First-principles data

MgHg2STe2 [P3m1, trigonal] by r²SCAN (remark: doubtful: the gap is so narrow that the bands may be inverted) => directional harmonic mean hole mass ⟨1/m_h*⟩⁻¹ 0.085 m_0
LaMgAg2In2 [P-3m1], on the lattice of SrMgAg2In2 by SG4 => near-Fermi-level density of states (DOS, window half-width ≈ 0.2 eV) 0.612 states/eV per atom
Ca2SnTe3 [P-3m1, trigonal] by GLLB-SC => directional harmonic mean hole mass ⟨1/m_h*⟩⁻¹ 0.444 m_0
SrMgAu2In2 [P-3m1, trigonal] by PET-MAD-S 1.6 (machine-learned potential) (remark: without LO-TO splitting) => highest-frequency Γ mode without LO–TO splitting 194 cm^-1
B4NP2As [Pm, monoclinic] by r2SCANh => calculated lowest direct band-gap energy E_dir 1.001 eV
KNaAg2C4N4 [P2/m, monoclinic], pressure: 2 GPa by PET-OMat-S (machine-learned potential) => wavenumber of the lowest-lying optical phonon at the Brillouin zone centre (negative if imaginary) 27.84 cm^-1
Ta2NbIn [P4/mmm, tetragonal] by MACE-MPA-0 (machine-learned potential) => elastic stiffness c44 79.25 GPa, Poisson's ratio from the Hill-averaged bulk and shear moduli 0.339, polycrystalline longitudinal elastic wave velocity v_l 4.383 km s⁻¹, polycrystalline transverse sound velocity 2.165 km s⁻¹, Debye temperature (elastic) 271.5 K
SnGe3S4 [Pm], -1.2% biaxial strain in the (001) plane by LDA => calculated band-gap energy 0.79 eV [experiment: Ge0.75Sn0.25S (Pnma): band gap 1.4 eV (nanostructure, diffuse reflectance)]